Calculated properties

compound; symmetry; case; method; result; observed
trigonal Sc3CoAl3Sn2; P31m, #157; -; r2SCAN meta-GGA; "unit cell dimension a 6.962 Å; lattice parameter c 4.065 Å"; -
tetragonal ScTa2Al4; I4/mmm, #139; -; r2SCAN meta-GGA; "unit cell dimension a 6.754 Å; lattice parameter c 5.417 Å"; -
orthorhombic ScTiNi; Pnma, #62; -; r2SCAN meta-GGA; "unit cell dimension a 6.275 Å; unit cell dimension b 4.335 Å; lattice parameter c 7.380 Å; density ρ 5.014 g/cm³; ⟨dNN⟩ 2.409 Å; shortest nearest-neighbor distance 2.335 Å"; -
monoclinic Sn5Se6; C2/m, #12; indium dopant on a tin site (In_Sn) (site 3 of 3), 20% In; r2SCAN meta-GGA; "unit cell dimension a 7.193 Å; unit cell dimension b 12.47 Å; lattice parameter c 7.162 Å; mean dopant-site bond length (CN = 6) 2.822 Å; relative change in volume per atom -0.481 %"; -
orthorhombic Fe5Al2Si; Fmmm, #69; zinc dopant on an aluminum site (Zn_Al), 1 in 8; DFT (PBEsol); "unit cell dimension a 5.547 Å; unit cell dimension b 5.546 Å; lattice parameter c 11.26 Å; mean dopant-site bond length (CN = 14) 2.607 Å; relative change in volume per atom 0.043 %"; -
orthorhombic Ag2HgSiS4; Pmn2_1, #31; zinc dopant on a mercury site (Zn_Hg), 1 in 4; r2SCAN meta-GGA; "unit cell dimension a 7.556 Å; unit cell dimension b 7.059 Å; lattice parameter c 6.581 Å; mean dopant-site bond length (CN = 4) 2.366 Å; relative change in volume per atom -1.976 %"; -
Ca2Pd2Ag; C2/m; Cu substituting for Ag, 1 in 6; r2SCAN meta-GGA; "unit cell dimension a 9.552 Å; unit cell dimension b 5.746 Å; lattice parameter c 4.447 Å; mean dopant-site bond length (CN = 4) 2.574 Å; relative change in volume per atom -0.945 %"; -
triclinic KMnCl3; P-1, #2; -; r2SCAN meta-GGA; "unit cell dimension a 5.926 Å; unit cell dimension b 7.545 Å; lattice parameter c 8.134 Å"; -
monoclinic CaMoO4; C2/m, #12; -; DFT (PBEsol); "unit cell dimension a 10.96 Å; unit cell dimension b 10.04 Å; lattice parameter c 7.442 Å; lattice angle β of the conventional cell 103.6 °"; -
tetragonal Ba2Pt5Si; I4mm, #107; lead dopant on a silicon site (Pb_Si), 1 in 4; r2SCAN meta-GGA; "unit cell dimension a 5.959 Å; lattice parameter c 10.62 Å; mean dopant-site bond length (CN = 5) 2.783 Å; relative change in volume per atom 3.491 %"; -
triclinic Ag3PO4; P-1, #2; lead dopant on a silver site (Pb_Ag) (4-fold site), 1 in 12; r2SCAN meta-GGA; "unit cell dimension a 4.945 Å; unit cell dimension b 5.593 Å; lattice parameter c 9.425 Å; mean dopant-site bond length (CN = 4) 2.542 Å; relative change in volume per atom 1.857 %"; -
trigonal Bi4Sb2Se3Te6; P3m1, #156; -; r²SCAN+D3(BJ); "unit cell dimension a 4.268 Å; lattice parameter c 30.59 Å"; -
monoclinic HfGeO4; C2/c, #15; silver dopant on a hafnium site (Ag_Hf), 1 in 4; r2SCAN meta-GGA; "unit cell dimension a 6.852 Å; unit cell dimension b 10.64 Å; lattice parameter c 4.828 Å; mean dopant-site bond length (CN = 8) 2.300 Å; relative change in volume per atom 1.944 %"; -
tetragonal ordered Fe3Ge0.5Si0.5; P4/mmm, #123; -; DFT (PBEsol); "unit cell dimension a 3.560 Å; lattice parameter c 7.097 Å"; -
tetragonal MgYPd2; P4/mmm, #123; lead dopant on a magnesium site (Pb_Mg), 1 in 8; r2SCAN meta-GGA; "unit cell dimension a 3.408 Å; lattice parameter c 6.535 Å; mean dopant-site bond length (CN = 8) 2.894 Å; relative change in volume per atom 1.391 %"; -
Cs2CdPb; Cmcm; -; HSE06 hybrid DFT; "unit cell dimension a 12.24 Å; unit cell dimension b 8.955 Å; lattice parameter c 7.171 Å"; -
trigonal ScRhAs; P31m, #157; -; DFT (PBEsol); "unit cell dimension a 6.549 Å; lattice parameter c 3.869 Å"; -
ikunolite (Bi4S3); -; -; r²SCAN+D3(BJ); "unit cell dimension a 4.157 Å; lattice parameter c 40.01 Å"; a = 4.15, c = 39.19 Å (diffraction)
hexagonal K2NaBi; P6_3/mmc, #194; -; r2SCAN meta-GGA; "unit cell dimension a 5.717 Å; lattice parameter c 11.18 Å; density ρ 3.254 g/cm³; ⟨dNN⟩ 3.487 Å; shortest nearest-neighbor distance 3.301 Å"; -
monoclinic CsKPt2O4; Pm, #6; strontium dopant on a cesium site (Sr_Cs), 1 in 4; r2SCAN meta-GGA; "unit cell dimension a 4.884 Å; unit cell dimension b 6.028 Å; lattice parameter c 6.259 Å; mean dopant-site bond length (CN = 9) 2.800 Å; relative change in volume per atom -6.642 %"; -
monoclinic FeAs4; C2/m, #12; -; r2SCAN meta-GGA; "unit cell dimension a 10.29 Å; unit cell dimension b 3.754 Å; lattice parameter c 4.954 Å; density ρ 6.522 g/cm³; ⟨dNN⟩ 2.346 Å; lattice angle β of the conventional cell 108.9 °"; -
rhombohedral PuRh3; R-3m, #166; -; DFT (PBEsol); "unit cell dimension a 5.564 Å; lattice parameter c 6.806 Å; density ρ 15.09 g/cm³; ⟨dNN⟩ 2.780 Å; mean bond length at the Pu site for 12-fold coordination 2.781 Å"; -
trigonal Ti2CoNi2Si4; P3m1, #156; -; r2SCAN meta-GGA; "unit cell dimension a 3.854 Å; lattice parameter c 9.608 Å; density ρ 5.164 g/cm³; ⟨dNN⟩ 2.351 Å; shortest nearest-neighbor distance 2.319 Å"; -
rhombohedral La2Rh3Al; R-3m, #166; -; r2SCAN meta-GGA; "unit cell dimension a 5.815 Å; lattice parameter c 11.78 Å"; -
monoclinic RbAgInCl6; C2, #5; -; r2SCAN meta-GGA; "unit cell dimension a 6.994 Å; unit cell dimension b 11.10 Å; lattice parameter c 7.277 Å; density ρ 3.071 g/cm³; ⟨dNN⟩ 2.564 Å; lattice angle β of the conventional cell 94.10 °"; -
orthorhombic WTiO4; Pmc2_1, #26; fluorine dopant on an oxygen site (F_O) (next to 2 W), 1 in 16; r2SCAN meta-GGA; "unit cell dimension a 3.848 Å; unit cell dimension b 9.317 Å; lattice parameter c 5.146 Å; mean dopant-site bond length (CN = 2) 2.065 Å; relative change in volume per atom -4.987 %"; -
rhombohedral BiAlF6; R-3, #148; -; r2SCAN meta-GGA; "unit cell dimension a 5.199 Å; lattice parameter c 14.19 Å"; -
orthorhombic Sr2Rh5Sb4; Fmmm, #69; bismuth dopant on an antimony site (Bi_Sb), 1 in 12; r2SCAN meta-GGA; "unit cell dimension a 5.912 Å; unit cell dimension b 10.60 Å; lattice parameter c 15.65 Å; mean dopant-site bond length (CN = 5) 2.721 Å; relative change in volume per atom 0.743 %"; -
orthorhombic LaRh2Pt3; Cmmm, #65; -; r2SCAN meta-GGA; "unit cell dimension a 5.333 Å; unit cell dimension b 9.372 Å; lattice parameter c 4.350 Å; density ρ 14.21 g/cm³; ⟨dNN⟩ 2.738 Å; mean bond length at the Rh site for 8-fold coordination 2.670 Å"; -
orthorhombic TiAuZnGa; Pmmm, #47; copper dopant on a zinc site (Cu_Zn), 1 in 8; r2SCAN meta-GGA; "unit cell dimension a 3.886 Å; unit cell dimension b 3.915 Å; lattice parameter c 4.092 Å; mean dopant-site bond length (CN = 12) 2.781 Å; relative change in volume per atom -0.420 %"; -
monoclinic Sb2STe2; P2/m, #10; -; HSE06+D3; "unit cell dimension a 7.111 Å; unit cell dimension b 4.129 Å; lattice parameter c 10.35 Å; density ρ 5.908 g/cm³; ⟨dNN⟩ 2.796 Å; lattice angle β of the conventional cell 101.1 °"; -
cubic GdNi2; Fd-3m, #227; lutetium dopant on a gadolinium site (Lu_Gd), 1 in 8; DFT (PBEsol); "unit cell dimension a 7.064 Å; mean dopant-site bond length (CN = 16) 2.945 Å; relative change in volume per atom -0.561 %"; -